NaGaSe2 (I-42d) by PBEsol -> theoretical VBM–CBM gap 1.75 eV
YRh3B2 (P6/mmm) by r2SCAN+rVV10 -> transport spin polarization (negative if minority spins dominate) 0.0 %, rms Fermi velocity 5.89 10⁵ m/s, lowest plasma frequency ωp along any direction 2.92 eV, ρλ 12.4 10⁻¹⁶ Ω m², resistivity–mean free path product along the most favorable axis 5.7 10⁻¹⁶ Ω m², ρ0λ along the worst transport axis 29.8 10⁻¹⁶ Ω m²
SnIF (Ama2), wavelength: 1064 by crystal optics for second-harmonic generation (r2SCAN's bands, shifted to HSE06's gap) -> walk-off angle ρ for the best phase-matched direction at 1064 nm 14.8 deg, birefringence Δn at 1064 nm 0.813, short-wavelength phase-matching limit of the SHG output 445 nm
NaCa2SbS4 (Fmm2) by r2SCAN -> mean atomic volume 23.4 Å3/atom
rocksalt barium oxide (Fm-3m) by a calculation of effective masses (r2SCAN on HSE06's structure, without spin-orbit coupling) -> mh* along the lightest direction 1.03 m_0, largest principal effective mass of holes 1.03 m_0, energy separation to the next band at the valence band maximum 0.24 eV, closest approach in energy of the next band to the lowest conduction band in the vicinity of the CBM 4.16 eV, minimum splitting between the top two valence bands near the VBM 0.15 eV
ScGeS3 (C2/m) by r2SCAN+rVV10 -> net spin moment 0.00 μ_B/atom
cubic sodium chlorate by r2SCAN -> E_f -0.73 eV atom⁻¹ [experiment: formation enthalpy -0.7583 eV/atom (298 K)]
YBC (Cmcm) by r2SCAN, for the best-conducting or the mean polarisation (remark: above a zero of ε1 at 2.71 eV that is too damped to count) -> lowest plasmon energy ħω_p (highest-conductivity or averaged polarization) 17.44 eV
CaGaBr (P4/nmm) by r2SCAN+rVV10 -> D_calc 4.17 g/cm^3, cohesive energy per atom 3.49 eV atom⁻¹, Fermi-level density of states 0.395 per eV per atom
Th4SbTe3 (Pm-3m) by r2SCAN, for the best-conducting or the mean polarisation (remark: above a zero of ε1 at 2.13 eV that is too damped to count) -> lowest plasmon energy ħω_p (highest-conductivity or averaged polarization) 12.14 eV
LiTa2S4 (P-3m1) by r2SCAN -> D_calc 6.67 g/cm^3, ΔE vs. competing phases 32 meV per atom, cohesive energy per atom 5.54 eV atom⁻¹, Fermi-level density of states 0.33 per eV per atom
SbSeI (F-43m) by r2SCAN+rVV10 -> mean atomic volume 35.6 Å3/atom [experiment: SbSeI (Pnma): volume 31.15 Å³/atom (diffraction)]